Computed values

| crystal | symmetry | system | theory | remark | top optical phonon [cm⁻¹] | expt. |
|---|---|---|---|---|---|---|
| B19 TiAu | Pmma, orthorhombic | -3% biaxial strain in the (100) plane | EAM (force field) | without LO-TO splitting | 231 | - |
| BaPdO3 | P6_3mc, hexagonal | -1.2% uniaxial strain along [11-20] | r2SCAN | without LO-TO splitting | 606 | - |
| chalcopyrite AgAlSe2 | I-42d | +2% uniaxial strain along [001], other dimensions held | r2SCAN | without LO-TO splitting | 351 | - |
| Zr3Pt2 | P-3m1 | - | HSE06 | without LO-TO splitting | 184 | - |
| Ag3Cu | I4/mmm | - | HSE06 | without LO-TO splitting | 170 | - |
| ScOBr | P4/nmm | - | r2SCAN | without LO-TO splitting | 600 | - |
| In2Al3P5 | I-4m2 | - | LDA | without LO-TO splitting | 453 | - |
| NaLiSrSiO4 | I-4, tetragonal | -3% biaxial strain in the (001) plane, other dimensions held | r2SCAN+D4 | without LO-TO splitting | 918 | - |
| YZrB4 | P6/mmm, hexagonal | - | PBEsol | without LO-TO splitting | 748 | - |
| Sc2AgGa3 | Pmm2, orthorhombic | at 8 GPa | r2SCAN | without LO-TO splitting | 279 | - |
| MgSn5 | P-62m | - | PET-MAD-S 1.6 (machine-learned potential) | without LO-TO splitting | 156 | - |
| SnS2 | Pnnm | - | PET-MAD-S 1.6 (machine-learned potential) | without LO-TO splitting | 473 | SnS2 (P-3m1): highest zone-centre phonon = 339 cm⁻¹ (single crystal, room-temperature far-infrared reflectivity) |